{"formula": "lithium monoarsenide", "sg": "P4/mmm", "measured": "LiAs (P21/c): volume = 18.01 Å³/atom (diffraction)", "xc": "vdW-DF", "atomic volume [Å^3/atom]": 18}
{"formula": "Al4Ni3", "sg": "C2/m", "case": "-2.4% axial strain in the [100] direction", "xc": "DFT-PBEsol", "atomic volume [Å^3/atom]": 14}
{"formula": "Al3RuTi2", "sg": "I-4m2", "case": "under biaxial strain of -1.2% in the (001) plane", "xc": "DFT-PBEsol", "atomic volume [Å^3/atom]": 15}
{"formula": "ordered Cd0.8Hg0.2Te", "sg": "Imm2", "xc": "PET-OMat-S (machine-learned potential)", "atomic volume [Å^3/atom]": 36}
{"formula": "ordered Cs2Na0.5Li0.5SbCl6", "sg": "I4/mmm", "case": "-3% axial strain in the [001] direction", "xc": "DFT-PBEsol", "atomic volume [Å^3/atom]": 29}
{"formula": "ordered In0.25Ga0.75P", "sg": "Amm2", "xc": "GFN1-xTB (tight binding)", "atomic volume [Å^3/atom]": 23}
{"formula": "baddeleyite-type TiO2", "sg": "P21/c", "case": "at 6 GPa", "measured": "TiO2 (P21/c) at ambient pressure: volume = 8.68 Å³/atom (diffraction)", "xc": "SevenNet-0+D3(BJ) (machine-learned potential)", "atomic volume [Å^3/atom]": 9}
{"formula": "HfS7SeSn3", "sg": "P3m1", "xc": "PBE+D3(BJ)", "atomic volume [Å^3/atom]": 23}
{"formula": "Nb2O10TaV", "sg": "Pm", "case": "at 3 GPa", "xc": "DFT-r2SCAN", "atomic volume [Å^3/atom]": 13}
{"formula": "O9PbSr2Ti3", "sg": "P4/mmm", "case": "at 4 GPa", "xc": "DFT-PBE", "atomic volume [Å^3/atom]": 12}
{"formula": "O4TaTi", "sg": "R-3m", "xc": "MACE-MPA-0 (machine-learned potential)", "atomic volume [Å^3/atom]": 10}
{"formula": "OSb2Si2", "sg": "I4/mmm", "xc": "DFT-PBE", "atomic volume [Å^3/atom]": 27}
{"formula": "Al3As4In2N", "sg": "R3m", "xc": "GFN1-xTB (tight binding)", "atomic volume [Å^3/atom]": 22}
{"formula": "AgInSb2", "sg": "P-6m2", "xc": "DFT (LDA)", "atomic volume [Å^3/atom]": 25}
{"formula": "ordered Hg0.5Cd0.5Se", "sg": "P3m1", "case": "at 4 GPa", "xc": "MACE-MPA-0 (machine-learned potential)", "atomic volume [Å^3/atom]": 28}
{"formula": "NaCl-type indium antimonide", "measured": "InSb (F-43m): volume = 34.12 Å³/atom (diffraction)", "xc": "DFT-r2SCAN", "atomic volume [Å^3/atom]": 28}